Calculated properties

crystal  symmetry  lab value  functional  cell volume per atom [Å³ per atom]
LuPd₃  Pm3̄m  volume 16.43 Å³/atom (diffraction)  rev-vdW-DF2  17
rocksalt potassium fluoride  -  volume 19.11 Å³/atom (diffraction)  AM05  19